{"formula": "C10H16N2O8Pd", "sg": "No. 1", "case": "pressure: 1.5 GPa", "xc": "r2SCAN+rVV10", "calculated electronic band gap [eV]": 3.0}
{"formula": "SiSb4Se7", "sg": "P-3m1", "case": "on the lattice of SiSb4Te7", "xc": "HSE06", "calculated electronic band gap [eV]": 0.2}
{"formula": "Cr-Zn compound CrZn12", "sg": "No. 204", "case": "in the unit cell of CrAl12", "xc": "PBEsol+DMFT", "calculated electronic band gap [eV]": 0.0}
{"formula": "Ba3As2Bi", "sg": "P-62m", "xc": "rMS-RPBEl", "calculated electronic band gap [eV]": 0.3}
{"formula": "Co-Pt compound CoPt4", "sg": "No. 139", "case": "spins antiparallel between neighbouring (110) planes", "xc": "PBEsol", "calculated electronic band gap [eV]": 0.0}
{"formula": "C8H10N2Se6", "sg": "P1", "xc": "MS1", "calculated electronic band gap [eV]": 0.2}
{"formula": "TlSrB2O6", "sg": "No. 148", "xc": "AM05", "calculated electronic band gap [eV]": 0.0}
{"formula": "ordered Si0.2Ge0.8", "sg": "No. 166", "case": "pressure: 1.5 GPa", "xc": "r2SCAN", "calculated electronic band gap [eV]": 0.6, "expt.": "Si0.2Ge0.8 (diamond, random alloy, Fd-3m) at ambient pressure: band gap 0.85 eV (300 K)"}
{"formula": "Ni2CoWMoSi4", "sg": "No. 5", "case": "pressure: 4 GPa", "xc": "HSE06", "calculated electronic band gap [eV]": 0.0}
{"formula": "Sn3SSe5", "sg": "No. 8", "xc": "r2SCANh", "calculated electronic band gap [eV]": 1.4, "expt.": "Sn3SSe5 (alloy, P-3m1): optical gap 1.41 eV (300 K, piezoreflectance)"}
{"formula": "Al2In3N2P3", "sg": "No. 160", "case": "(0001)-plane biaxial strain: -3%", "xc": "r2SCAN", "calculated electronic band gap [eV]": 0.0}
{"formula": "YScAu2Ge2", "sg": "P3m1", "xc": "PBEsol", "calculated electronic band gap [eV]": 0.0}
{"formula": "Co-Ni-Al compound Co2NiAl", "sg": "No. 225", "case": "+1.6% [111] uniaxial strain", "xc": "BEEF-vdW", "calculated electronic band gap [eV]": 0.0}
{"formula": "copper cadmium scandium telluride (CuCd2ScTe4)", "sg": "No. 42", "xc": "MGGAC", "calculated electronic band gap [eV]": 1.6}
{"formula": "CuBaSeF", "sg": "No. 129", "xc": "LDA", "calculated electronic band gap [eV]": 1.3, "expt.": "band gap 3.0 eV (298 K, bulk sample, undoped)"}
{"formula": "GaPb2BaO4F", "sg": "No. 140", "xc": "HSE06", "calculated electronic band gap [eV]": 3.1}
{"formula": "TaW3Ir2", "sg": "Cmmm", "xc": "PBEsol", "remark": "doubtful: it relaxed to a cell whose proportions differ from the given one's by over 8%", "calculated electronic band gap [eV]": 0.0}
{"formula": "CoNa5SeO2", "sg": "No. 123", "xc": "r2SCAN", "calculated electronic band gap [eV]": 1.1}
{"formula": "calcium lead selenide (CaPb4Se5)", "sg": "No. 87", "xc": "HSE06", "calculated electronic band gap [eV]": 1.5}
{"formula": "HI3", "sg": "P21/m", "case": "at 6 GPa", "xc": "MGGAC", "calculated electronic band gap [eV]": 0.7}
{"formula": "Hf-Ir-Cu compound HfIr2Cu", "sg": "No. 123", "xc": "LDA", "calculated electronic band gap [eV]": 0.0}
{"formula": "Ni-Cu-Sn compound Ni2Cu7Sn3", "sg": "No. 44", "xc": "HSE06", "calculated electronic band gap [eV]": 0.0}
{"formula": "Sc2BaS4O12", "sg": "No. 2", "case": "in the unit cell of BaSc2Se4O12", "xc": "HSEsol", "calculated electronic band gap [eV]": 5.0}
{"formula": "GaAl3P2Sb2", "sg": "Amm2", "case": "-2% uniaxial strain along [001]", "xc": "DD-RSH-CAM", "calculated electronic band gap [eV]": 1.1}